ordered W0.25Mo0.75SSe (Pm) / GFN1-xTB (tight binding) (remark: doubtful: it relaxed to a cell whose proportions differ from the given one's by over 8%) / calculated min. direct gap: 0.927 eV
β-lithium gallate, biaxial ε_∥ = +1%, (010) plane / GGA-PBE / calculated min. direct gap: 3.158 eV [lab value: unstrained LiGaO2 (orthorhombic, Pna21): band gap = 5.6 eV]
gallium aluminum antimonide Ga2AlSb3 (P3m1) / PBE0@PBE / calculated min. direct gap: 1.604 eV
ordered Al0.5Ga1.5O3 (Cm) / GGA-PBEsol / calculated min. direct gap: 2.543 eV [lab value: Al0.5Ga1.5O3 (alloy, monoclinic beta, C2/m): band gap = 5.15 eV (film, XPS energy loss onset)]
gallium(II) sulfide (GaS), nanosheet, uniaxially strained in-plane by +6%, normal to a shortest lattice vector, remaining dimensions unchanged / PBE0@PBE / calculated min. direct gap: 3.264 eV
ordered Sn0.25Ge0.75O2 (C2/m) / r²SCAN / calculated min. direct gap: 1.488 eV
BePb2S2Se (P3m1) / HSE06@PBE / calculated min. direct gap: 1.955 eV
lead tin oxide PbSnO2 (P4mm) / rev-vdW-DF2 / calculated min. direct gap: 1.890 eV
Ca3AsCl3 (Pm-3m) / GGA-PBEsol / calculated min. direct gap: 1.664 eV
InGa2AlO6 (Cm), +2% biaxial strain in the (010) plane, other dimensions held / revPBE+D3(BJ) / calculated min. direct gap: 1.944 eV
beryllium zinc oxide BeZnO2 (P3m1), biaxial ε_∥ = -0.75%, (0001) plane / GW (G0W0 from PBE) / calculated min. direct gap: 4.017 eV
SrCaSi (Pnma), +1% biaxial strain in the (001) plane / vdW-DF2 / calculated min. direct gap: 0.504 eV
W2MoS3Se3 (Cm), biaxial ε_∥ = +1.6%, (001) plane / HSE06@PBE / calculated min. direct gap: 2.098 eV
ordered Na0.5Li0.5Ta0.5Nb0.5O3 (R3), +2.4% [0001] uniaxial strain / GGA-PBE / calculated min. direct gap: 4.280 eV
WMoO4 (Cm) / PBE+D3(BJ) / calculated min. direct gap: 1.367 eV
anti-K2NiF4-type Ca4Sb2O, in the unit cell of Ca4Bi2O / HSE06@PBE / calculated min. direct gap: 2.056 eV
SnSSe, nanosheet / PBE0@PBE / calculated min. direct gap: 2.255 eV
cadmium tin oxide CdSnO2 (P21/m) / GGA-PBE / calculated min. direct gap: 1.036 eV
elpasolite Cs2LiLaCl6 (Fm-3m), +0.75% shear strain between [001] and [110] / GGA-PBEsol / calculated min. direct gap: 4.687 eV
NbNO (I41md), at 16 GPa / PBE0@PBE / calculated min. direct gap: 3.383 eV [lab value: NbNO (P21/c): band gap = 2.1 eV (film)]
ordered BeZnS0.5Te1.5 (Cm), biaxial ε_∥ = +3%, (001) plane / HSE06@PBE / calculated min. direct gap: 1.952 eV
Sr2PdO3 (Immm), +2.4% biaxial strain in the (001) plane / HSE06@PBE / calculated min. direct gap: 1.930 eV
PbZnSeTe (R3m) / HSE06@PBE / calculated min. direct gap: 1.276 eV
ordered Mg0.75Cd0.25GeO2 (Pm) / HSE / calculated min. direct gap: 2.425 eV
barium hafnium tin oxide Ba3HfSn2O9 (P4/mmm), in the unit cell of Sr3HfSn2O9 / HSE06@PBE / calculated min. direct gap: 4.050 eV
hafnium germanate (HfGeO4) (R-3m), in the unit cell of HfZrO4 / GGA-PBEsol / calculated min. direct gap: 1.540 eV
GeSi2O6 (C222), at 6 GPa / HSE06@PBE / calculated min. direct gap: 6.676 eV
HfSTe, nanosheet / HSE / calculated min. direct gap: 1.048 eV
hafnium tin oxide HfSnO4 (P-4m2), at p = 3 GPa / r²SCAN / calculated min. direct gap: 2.851 eV
ordered In0.5Ga0.5S0.5Se0.5 (R3m), ε_biax = +1.6% in the (0001) plane, all other strains zero / PBEsol+D3(BJ) / calculated min. direct gap: 0.418 eV
2H-tungsten disulfide (P63/mmc) / rVV10 / calculated min. direct gap: 1.693 eV [lab value: smallest direct gap = 1.98 eV (300 K, A exciton transition energy, exciton binding not added)]
Cd3SnSe3Te (P3m1) / PBEsol+D3(BJ) / calculated min. direct gap: 0.631 eV